DFT results

Task: estimate the r2SCAN+rVV10 result for Al<sub>3</sub>Hf<sub>2</sub> in Fdd2, #43.
Answer: modulus of elasticity in shear 77 GPa and Young's modulus E 192 GPa

Q: What does r2SCAN+U give for Cu32Cd15PtO64 in C2?
A: The formation energy from the elements is -0.8 eV per atom.

Task: estimate the r²SCAN result for Zr<sub>8</sub>N<sub>7</sub> in C2/m, #12.
Answer: E<sub>surf</sub> for the lowest-energy termination of the most easily formed face in the N-rich limit 1.53 J/m² and work function of the most stable termination of the lowest-energy surface in the N-rich limit 2.70 eV

Q: What does G₀W₀@r2SCAN (with r2SCAN's spin-orbit coupling added) give for GaCdSbTe in R3m, #160?
A: The theoretical spin-orbit-corrected G0W0 minimum direct gap is 0.49 eV and the theoretical G0W0+SOC direct–fundamental gap difference is 0.00 eV.

Q: What does r2SCAN+rVV10 give for FeZr3I3 in P21/m (remark: the magnetic order is undecided)?
A: The maximum magnetic moment on an individual atom is 0.42 μB, the magnetisation μ<sub>0M</sub> is 0.00 T, the modulus of the electron spin polarization P(E<sub>F</sub>) is 0.00 % and the ferromagnetic stabilization energy relative to the lowest competing magnetic order is -4 meV per magnetic atom.

Task: estimate the HSE06 result for Zn<sub>2</sub>GeS<sub>4</sub> in I-4, #82.
Answer: theoretical band gap 3.1 eV

Task: estimate the r²SCAN result for Pt<sub>4</sub>Rh<sub>4</sub>V in I4/mmm, #139.
Answer: magnetic moment 0.0 Bohr magnetons per atom

Q: What does r²SCAN give for MnSeO3 in Pnma?
A: The magnetic moment is 0.0 Bohr magnetons per atom.

Q: What does r²SCAN give for PdZr<sub>5</sub>Sb<sub>3</sub> in P6<sub>3</sub>/mcm, #193 (ISPIN = 1)?
A: The formation energy from the elements is -0.8 eV per atom.

Task: estimate the r²SCAN result for LaPt2Al in Pnma.
Answer: modulus of elasticity in shear 34 GPa and Young's modulus E 94 GPa

Q: What does r2SCAN+rVV10 give for Bi<sub>4</sub>Au<sub>3</sub>Nd<sub>3</sub> in I-43d, #220?
A: The cell volume per atom is 27 Å³/atom.

Q: What does r²SCAN give for a (11-21)-oriented AlRhTh surface in P-62m, #189?
A: The surface energy per unit area is 1.4 J/m².

Task: estimate the HSE06 result for InScTe<sub>3</sub> in R3m, #160.
Answer: theoretical smallest direct gap 1.37 eV and theoretical SOC-corrected band gap 0.65 eV

Q: What does HSE06 give for Ag2InGaTe4 in I-4?
A: The magnetic moment is 0.0 Bohr magnetons per atom.

Q: What does the study of a defect (r2SCAN+rVV10, against HSE06's band edges) give for a Sb<sub>O</sub> center in C<sub>3</sub>H<sub>3</sub>O<sub>3</sub>N<sub>7</sub> in P-1, #2?
A: The defect formation energy at mid-gap under the most favorable growth conditions is 0.70 eV.

Q: What does HSE06 give for Zn2VN3 in Cmc21?
A: The theoretical smallest direct gap is 2.52 eV.
Experimentally, Zn2VN3 (alloy, P63mc) has a band gap of 2.15 eV (film, optical transmittance edge).